Simulation summary

| Compound | Space group | Case | observed | Method | Mean atomic volume [Å³ per atom] |
|---|---|---|---|---|---|
| CsCrBr3 | P21/c | - | CsCrBr3 (P63mc): volume = 32.44 Å³/atom (diffraction) | r2SCAN+rVV10 | 32.3 |
| monoclinic Na2CuFe2O6 | C2 | - | - | DFT-r2SCAN | 10.9 |
| cubic Zr2Ir6B | Fm-3m | - | - | DFT-PBEsol | 14.4 |
| monoclinic Fr4MnO4F | P21/m | - | - | r2SCAN+U | 29.1 |
| monoclinic tetrachlorostannane (SnCl4) | P21/c | - | - | r2SCAN+rVV10 | 29.8 |
| rhombohedral LaTmS2 | R-3m | - | - | DFT-r2SCAN | 22.6 |
| trigonal BaSrSiO4 | P3m1 | - | - | DFT-r2SCAN | 15.7 |
| orthorhombic ScVNiB6 | Pmma | - | - | DFT-r2SCAN | 8.4 |
| M-type LuTaO4 | C2/c | - | LuTaO4 (P2/c): volume = 11.92 Å³/atom (diffraction) | DFT-PBEsol | 11.7 |
| orthorhombic CdFeF4 | Cmmm | - | - | r2SCAN+U | 13.7 |
| olivine-type CaCoSiO4 | - | - | - | DFT-r2SCAN | 12.2 |
| triclinic Li2UMo2O10 | P-1 | - | volume = 15.17 Å³/atom (diffraction) | DFT-r2SCAN | 15.2 |
| rhombohedral GdInSe2 | R-3m | - | - | r2SCAN+rVV10 | 28.5 |
| trigonal dilanthanum triselenide (La2Se3) | P-3m1 | - | - | DFT-r2SCAN | 30.4 |
| SrCa(CO3)2 | P21/m | - | SrCa(CO3)2 (Pmc21): volume = 12.24 Å³/atom (diffraction) | DFT-r2SCAN | 12.5 |
| CsMn2FeSe4 | P2 | - | - | DFT-r2SCAN | 32.4 |
| rhombohedral Lu3Zn2P3S2 | R3m | non-spin-polarized | - | r2SCAN+rVV10 | 20.6 |
| ZrFeAs | P-62m | - | - | DFT-r2SCAN | 15.8 |
| Ra2RuH6 | Fm-3m | - | - | DFT-r2SCAN | 15.6 |
| orthorhombic Ti3FeB5 | Amm2 | - | - | DFT-r2SCAN | 9.3 |
| monoclinic KLiSi2 | C2/c | - | - | DFT-r2SCAN | 26.0 |
| rhombohedral W4B2C3 | R-3m | - | - | DFT-r2SCAN | 10.0 |
| triclinic Pt2C2O2Cl3 | P-1 | - | - | r2SCAN+D4 | 20.2 |
| Rb2KInF6 | I4/m | - | volume = 18.76 Å³/atom (270 K, diffraction) | DFT-HSE06 | 19.2 |